First-principles data

At the PBEsol level, tetragonal CaPd₂Ge₂ [#139] shows a c-axis resistivity scaling figure of merit (ρ0λ) of 11.62 10⁻¹⁶ Ω m².
According to PBEsol, monoclinic Fe₃AuAlB₇ [#6] has a calculated density of 7.008 g cm⁻³, an average nearest-neighbor distance ⟨dNN⟩ of 1.930 angstrom, a length of lattice vector a of 3.729 angstrom, a cell parameter along the b axis of 2.822 angstrom, a lattice constant c of 10.53 angstrom and a lattice parameter β (conventional cell) of 92.54 deg.
According to PBE, triclinic CsSrCl₃ [#1] has a calculated density of 2.893 g cm⁻³, an average nearest-neighbor distance ⟨dNN⟩ of 3.077 angstrom, a length of lattice vector a of 5.724 angstrom, a cell parameter along the b axis of 5.724 angstrom, a lattice constant c of 5.725 angstrom and a Cl-site bond length averaged over the 2 nearest neighbours of 2.862 angstrom.
According to PBEsol, NdIr3B2 [P6/mmm] (+2.4% uniaxial strain along [11-20]) has an electronic density of states near the Fermi level (within about 0.2 eV) of 1.317 states/eV per atom, a spin polarization near EF of 87.96 %, a largest local magnetic moment (spin contribution) of 3.119 μ_B, an energy difference ΔE with respect to the unstrained lattice of 7.390 meV per atom and an applied uniaxial stress (σ > 0 for tension) of 7.362 GPa.
At the r2SCAN level, LuBa2Cu3O6 [P4/mmm] (+0.8% uniaxial strain along [001]) shows a length of lattice vector a of 3.827 angstrom, a lattice constant c of 12.01 angstrom, a calculated density of 6.948 g cm⁻³, an average nearest-neighbor distance ⟨dNN⟩ of 2.070 angstrom, a shortest bond length from Cu to its first coordination sphere of 1.806 angstrom and a maximum distance from Cu to its first-shell neighbors of 1.921 angstrom. Measurements on unstrained LuBa2Cu3O6 (P4/mmm) find a = 3.84, c = 11.841 Å (diffraction).
At the PET-OMAD-S (machine-learned potential) level, trigonal PtCuAl₂ [#164] shows an elastic stiffness constant C11 of 96.21 GPa, an elastic stiffness constant C12 of 116.1 GPa, an elastic stiffness constant C13 of 85.96 GPa, an elastic stiffness constant C33 of 238.4 GPa and an elastic stiffness constant C44 of 50.77 GPa.
At the PET-OMat-S (machine-learned potential) level, trigonal Cd₃MgCu₂O₆ [#157] shows a lowest zone-centre optic mode frequency (negative when imaginary) of 66.17 1/cm.
At the MACE-MPA-0+D3(BJ) (machine-learned potential) level, trigonal CdZnSSe [#156] (at 6 GPa) shows a volume of 21.8 Å³/atom.
At the PBE level, Pb2GeSiO8 [C2/m] shows a ΔHf of -1.32 eV per atom.
At the SevenNet-0 (machine-learned potential) level, SrAl2ZrO6 [R32] shows a volume of 10.5 Å³/atom.
According to r2SCAN+rVV10, monoclinic ordered W₀.₂₅Mo₀.₇₅Te₂ [#6] (+2% biaxial strain in the (001) plane) has an electronic density of states near the Fermi level (within about 0.4 eV) of 0.324 states/eV per atom.
At the HSE06@PBE level, monoclinic Ge₂CO₆ [#5] (+4.5% shear strain between [010] and [100]) shows a calculated min. direct gap of 5.792 eV.
According to r2SCAN, SnTe [Pm-3m] has a vL (polycrystal) of 2.789 km/s, a transverse sound velocity vt of the polycrystalline aggregate of 1.154 km/s and a Debye temperature from elastic wave velocities of 126.0 K. When SnTe (Fm-3m) is measured, the longitudinal speed of sound is 3250 m/s (ultrasonic pulse echo) and the transverse speed of sound is 1838 m/s. When SnTe (phase not stated) is measured, the Debye temperature is 132 K (85 to 250 K, from Mössbauer recoil-free fraction, Mössbauer effect).
At the revTPSS level, fcc Pd (at 1.5 GPa) shows a volume of 14.5 Å³/atom. When Pd (Fm-3m) at ambient pressure is measured, the volume is 14.71 Å³/atom (diffraction).
According to PBEsol, tetragonal Sc₃Ta₂N₃O₄ [#119] has a ΔHf of -2.06 eV per atom.
At the HSE06@PBE level, monoclinic CdGeI₄ [#6] (-2.25% uniaxial strain along [010], other dimensions held) shows a calculated electronic band gap of 2.36 eV.
According to PBEsol, a nanosheet of BN has an E_vac − E_VBM of 5.90 eV.
According to PBEsol, TiW [Pm-3m] (-1.2% uniaxial strain along [111]) has a lowest zone-centre optic mode frequency (negative when imaginary) of 252.8 1/cm.
At the revPBE level, Ru5Co3Ni2 [Cmmm] shows a DOS at EF of 1.224 states/eV per atom, a spin polarization near EF of -5.80 % and a largest local magnetic moment (spin contribution) of 1.108 μ_B.
At the PET-OMAD-S (machine-learned potential) level, α-Zr (at 8 GPa) shows a volume of 20.7 Å³/atom. In experiments on Zr (P63/mmc) at ambient pressure, the volume is 23.28 Å³/atom (diffraction).
According to PBE, orthorhombic Ti₂NbVSi₄ [#47] (+1.5% biaxial strain in the (001) plane) has a calculated electronic band gap of 0.00 eV.
According to PBE, orthorhombic Ta₂O₅ [#59] (+1.5% uniaxial strain along [010]) has a volume of 14.2 Å³/atom. In experiments on unstrained Ta2O5 (Pmmm), the volume is 12.73 Å³/atom (diffraction).
At the LDA level, FeGa3 [P42/mnm] (on the lattice of OsGa3) (remark: doubtful) shows an electron band mass of 1.69 m₀.
At the PBEsol level, rhombohedral In₃Ga₂Al₂As₇ [#160] (+1% biaxial strain in the (0001) plane, other dimensions held) shows an average nearest-neighbor distance ⟨dNN⟩ of 2.510 angstrom, a shortest bond length from Ga to its first coordination sphere of 2.457 angstrom and a maximum distance from Ga to its first-shell neighbors of 2.530 angstrom.
According to MACE-MPA-0 (machine-learned potential), orthorhombic SrRuO₃ [#63] has a volume of 12.5 Å³/atom. In experiments on SrRuO3 (Pnma), the volume is 12.08 Å³/atom (diffraction).
According to PBEsol, tetragonal LiMgO₂ [#123] (at 10 GPa) has a calculated electronic band gap of 0.00 eV.
According to PBEsol+D3, orthorhombic In₃P₂As [#20] has a volume of 26.3 Å³/atom.
According to PBE, cubic perovskite PbZrO₃ (remark: without LO-TO splitting) has an ω_max(Γ) of 520 1/cm.
According to PBEsol, monoclinic SnWO₅ [#6] (+3% shear strain between [001] and [010]) (remark: doubtful: the cells may differ in a second way, such as a distortion that only some of them made, so their differences needn't come from the stated change) has an average nearest-neighbor distance ⟨dNN⟩ of 1.886 angstrom.
According to EAM (force field), body-centered cubic Ta has a shear modulus (VRH average) of 68.18 GPa, a Hill-averaged Young's modulus of 182.9 GPa, an elastic stiffness constant C11 of 261.0 GPa, an elastic stiffness constant C12 of 158.2 GPa, an elastic stiffness constant C44 of 82.34 GPa and a Poisson's ratio (Voigt–Reuss–Hill average) of 0.342. Experiment gives Ta (Im-3m) a shear modulus of 69.2 GPa (bcc, polycrystal, 298 K), a Young's modulus of 186 GPa (wire), a C11 of 267 GPa (bcc), a C12 of 161 GPa (bcc, single crystal, 298 K), a C44 of 81.8 GPa (bcc, single crystal, 300 K, adiabatic) and a Poisson's ratio of 0.34 (polycrystal, annealed, commercial purity).
According to PBE+U, AuMnVF6 [P42nm] has a volume of 14.7 Å³/atom.
According to LDA, orthorhombic Mg₅S₃SeTe [#44] has a calculated min. direct gap of 1.841 eV.